Calculated properties

[GFN1-xTB (tight binding)] zirconium disulfide (space group P2₁/c), biaxial ε∥ = +2.4%, (001) plane (remark: doubtful): harmonic average of the effective mass of holes over crystal directions = 1.604 m_0
[PBEsol] SnGeSb₄Te₈, isolated sheet (remark: doubtful): VBM depth below vacuum = 5.12 eV
[r2SCAN] Mo5Ge3 (space group P63/mcm): mean density of states in a window of roughly ±0.4 eV centred on EF = 0.809 states/eV per atom
[SCAN] 1T-Li₂MnO₂, +0.5% uniaxial strain parallel to [0001]: total magnetic moment per atom = 1.00 Bohr magnetons per atom
[vdW-DF-cx] yttrium ruthenium silicide YRu₃Si₂ (space group P6/mmm): theoretical bandgap = 0.00 eV
[PET-OMat-S (machine-learned potential)] magnesium lanthanum tantalum nitride Mg₂LaTaN₄ (space group I-4m2): V/N = 13.1 Å^3/atom
[PBE] intermetallic W₅Mo₃ (space group P2), at 8 GPa: V/N = 15.6 Å^3/atom
[PBEsol] lithium hexafluoroantimonate (space group R-3): static dielectric constant = 5.1
[PBE] tau-manganese aluminum (space group P4/mmm): mean density of states in a window of roughly ±0.2 eV centred on EF = 0.542 states/eV per atom, mean magnitude of the group velocity on the Fermi surface = 4.640 10⁵ m/s, spin polarisation in the vicinity of the Fermi level = -39.99 %, VRH shear modulus G = 82.71 GPa, modulus of elasticity (Hill average) = 205.3 GPa, elastic constant C11 = 286.1 GPa
[PBEsol] intermetallic RuAg₄ (space group P-1) (remark: not the ground state): E_form = 0.43 eV atom⁻¹
[SevenNet-l3i5+D3(BJ) (machine-learned potential)] ice XI (water): V/N = 9.6 Å^3/atom [measured: volume = 10.72 Å³/atom (diffraction)]
[PBEsol] HfVN2 (space group P4/mmm), no spin: mean density of states in a window of roughly ±0.4 eV centred on EF = 0.722 states/eV per atom, energy difference E − EFM (reference initialized as FM) = 12.51 meV per V atom
[PBEsol] Zn₂HfGeO₆ (space group R3): V/N = 10.5 Å^3/atom
[PBEsol] TiSSe, isolated sheet, cell parameters taken from SnSSe: theoretical min. direct gap = 0.305 eV
[HSE06] chromium silicon telluride, isolated sheet, under an in-plane biaxial strain of +1%: conduction band minimum below the vacuum level = 4.33 eV
[MEAM (force field)] intermetallic Ni₃Pd (space group Pmmn): Debye temperature from elastic constants = 405.9 K
[PBE] titanium tungsten oxide TiWO₅ (space group Amm2), biaxial ε∥ = +2.4%, (010) plane: strain energy per atom = 19.21 meV atom⁻¹, avg. in-plane stress (+ = tension) = 9.490 GPa
[PBE] sodium thallium zinc fluoride NaTlZn₂F₆ (space group Pmm2) (remark: doubtful): harmonic average of the effective mass of holes over crystal directions = 1.628 m_0
[vdW-DF] IrO2, sheet, +2% biaxial strain in its plane: mean density of states in a window of roughly ±0.2 eV centred on EF = 0.963 states/eV per atom, mean in-plane 2D stress (positive = tensile) = 3.529 N/m
[PBE] Cs2TlLaCl6 (space group Fm-3m): V/N = 40.7 Å^3/atom
[PBEsol] magnesium lanthanum lutetium germanide MgLaLuGe₂ (space group Cmmm): E_form = -0.76 eV atom⁻¹
[PBEsol] tantalum niobium carbide TaNbC₂ (space group Pmm2): mean density of states in a window of roughly ±0.4 eV centred on EF = 0.743 states/eV per atom, total-energy difference E − E(ordered P-6m2) = 0.039 meV atom⁻¹
[LDA] rock-salt LaTe (space group Fm-3m): V/N = 32.3 Å^3/atom [measured: volume = 32.91 Å³/atom (diffraction)]
[PBEsol] indium(III) sulfide (space group R-3c), (11-20) biaxial strain, ε∥ = +3%, ε⊥ = 0 (remark: doubtful): strain energy per atom = 18.34 meV atom⁻¹
[PBE] barium aluminum titanium oxide BaAl₂TiO₆ (space group R32), at 4.5 GPa: V/N = 10.8 Å^3/atom
[HSE06@PBE] barium strontium zirconium oxide BaSrZr₂O₆ (space group P4/mmm): theoretical bandgap = 5.12 eV
[LAK] alpha-quartz GeO2 (space group P3221), +3% biaxial strain in the (0001) plane: conduction-band effective mass = 0.40 m_0
[PBE] GeSi3O8 (space group P-4), +2.4% biaxial strain in the (001) plane (remark: doubtful): harmonic average of the effective mass of holes over crystal directions = 4.104 m_0
[MACE-MPA-0 (machine-learned potential)] VNbCSi (space group R3m) (remark: without LO-TO splitting): highest Γ-point phonon frequency = 520 cm-1
[WC] cadmium tin magnesium oxide Cd₂SnMgO₄ (space group P4mm), at 2.5 GPa: theoretical bandgap = 0.19 eV
[PBEsol] Zr2GeSiO8 (space group I-4), -1.2% uniaxial strain along [001]: conduction-band effective mass = 1.69 m_0
[GFN1-xTB (tight binding)] GaB₄P₅ (space group Cm), [001], [010] shear strain component = +2.4%: harmonic average of the effective mass of holes over crystal directions = 0.247 m_0, strain energy per atom = 1.989 meV atom⁻¹, shear stress τ = 1.917 GPa